LiAg3Au3 (P63/m)
functional: r2SCAN
theoretical energy band gap: 0.0 eV

Li2FeI4 (P-42m)
functional: HSE06
theoretical energy band gap: 3.3 eV

Cu2BeSnTe4 (I-4)
functional: HSE06+D3
theoretical energy band gap: 0.9 eV

CsCl-type SrTe (Pm-3m)
functional: HSE06
theoretical energy band gap: 1.1 eV
measured: SrTe (Fm-3m): smallest direct gap = 3.6 eV (optical spectroscopy)

MgHg2CdS4 (I-42m)
functional: DD-r2SCANH with spin-orbit coupling
theoretical energy band gap: 2.0 eV

lithium ytterbium oxide (I41/amd)
functional: r2SCAN
theoretical energy band gap: 0.4 eV

Li16Tl15CuZn16S32 (P1), no spin
functional: r2SCANh
theoretical energy band gap: 2.7 eV

Ag3PO4 (P-43n), start: HSE06
functional: GW (G0W0@HSE06)
theoretical energy band gap: 2.7 eV

Tl3GeTe3 (P-1)
functional: HSE06
theoretical energy band gap: 1.0 eV

weberite strontium pyroantimonate
functional: HSE06
theoretical energy band gap: 3.4 eV
measured: band gap = 4.0 eV (weberite)

orthorhombic potassium sulfocyanide
functional: evGW0
theoretical energy band gap: 7.4 eV

Sr23LuSn4O32 (Cmmm)
functional: r2SCANh
theoretical energy band gap: 0.0 eV

NaBaRhH6 (F-43m)
functional: evGW0
theoretical energy band gap: 5.2 eV

SrTi2O5 (Cmcm)
functional: HSE06
theoretical energy band gap: 3.9 eV

Ag8Hg3Sn4NbSe16 (P1)
functional: HSE06
theoretical energy band gap: 0.5 eV

AcBi3S6 (P21/m)
functional: HSE06
theoretical energy band gap: 2.0 eV

Sc3RhO6 (Ia-3)
functional: HSE06
theoretical energy band gap: 3.1 eV

ilmenite CdSnO3 (R-3)
functional: HSE06
theoretical energy band gap: 2.8 eV
measured: band gap = 3.07 eV (ilmenite)

Bi2ZrO5 (Pnma)
functional: G0W0 with spin-orbit coupling
theoretical energy band gap: 2.3 eV

NaClO4·2H2O (P-1)
functional: HSE06
theoretical energy band gap: 7.6 eV

SrTbF5 (C2/c)
functional: HSE06
remark: 4f levels left out
theoretical energy band gap: 9.4 eV

Ag2HgSiTeSe3 (P1)
functional: DD-r2SCANH with spin-orbit coupling
theoretical energy band gap: 1.6 eV

Pb2Se5 (P1)
functional: HSE06
theoretical energy band gap: 0.7 eV

Rb3NaW2O8 (P-3m1)
functional: G0W0 with spin-orbit coupling
theoretical energy band gap: 7.7 eV